Computed values

Calculations on GaAgSeTe (space group R3m) with HISS+SOC yield a calculated band gap of 0.00 eV.
With DFT-r2SCAN, we obtain for SnCu₂Sc₂ (space group P4/mbm) a volume of 17.9 Å³ per atom.
With DFT-PBEsol, we obtain for ordered CsZnSb₀.₅P₀.₅ (space group P6̄m2) (on the lattice of Cs2Zn2AsP) a density of states within about 0.2 eV of the Fermi level of 0.103 states/eV per atom.
With DFT-HSE06, we obtain for MgLa2VO6 (space group R-3) a net moment of 0.10 μB per atom.
With DFT-HSE06, we obtain for delafossite CuLaO₂ (+3% biaxial strain in the (11-20) plane, other dimensions held) a calculated smallest direct gap of 4.027 eV, a hole mass (harmonic mean over directions) of 2.858 m_e, an energy relative to the unstrained cell of 24.64 meV/atom and a mean in-plane stress, positive in tension of 6.805 GPa.
Calculations on orthorhombic BaSiO₃ with M05 yield a calculated band gap of 7.57 eV.
Calculations on BiGdSO₂ (space group Cm) with SOGGA11 yield a largest spin moment on one atom of 6.768 μB.
Calculations on GaAlZn₄O₇ (space group P6₃/mmc) (+3% biaxial strain in the (0001) plane) with PBEsol+D3 yield a calculated smallest direct gap of 1.373 eV.
With DFT-r2SCAN, we obtain for Al₂Lu₃Y₃N (space group Fmm2) a density of states within about 0.2 eV of the Fermi level of 0.777 states/eV per atom, a shear modulus (Hill average) of 47.19 GPa, a Young's modulus (Hill average) of 115.3 GPa, a Poisson's ratio (Hill average) of 0.222, a longitudinal speed of sound in a polycrystal of 4.412 km/s and a transverse speed of sound in a polycrystal of 2.638 km/s.
Calculations on ordered Ag₄Al₁.₅Ga₁.₅ (space group Pm) (Pm order with 67% unlike pairs) with r2SCAN+D4+SOC yield a density of states within about 0.4 eV of the Fermi level of 0.269 states/eV per atom.
Calculations on RuSrBa₂Se₆ (space group R3̄) with MACE-MPA-0 (machine-learned potential) yield an elastic constant C11 of 70.97 GPa, an elastic constant C12 of 43.86 GPa, an elastic constant C13 of 25.86 GPa, an elastic constant C33 of 34.05 GPa and an elastic constant C44 of 7.79 GPa.
With DFT (LDA), we obtain for MoRhCoCu (space group F-43m) (remark: not the ground state; doubtful) a volume of 12.4 Å³ per atom.
Calculations on stishovite (SiO₂) with DFT-PBEsol yield a calculated smallest direct gap of 5.318 eV. In experiments on it, the optical gap is 8.75 eV (single crystal, 290 K, optical absorption threshold).
Calculations on C₆H₅NO₃ (space group P2₁/m) (at 1 GPa) with HSE06+D3 yield a calculated band gap of 3.79 eV.
Calculations on Pd₈MoV (space group P4/m) with AM05 yield a density of states within about 0.2 eV of the Fermi level of 0.928 states/eV per atom.
Calculations on PbCu₂Hf₂SiAs₂ (space group P4̄m2) with DFT-r2SCAN yield an energy of formation of -0.34 eV per atom.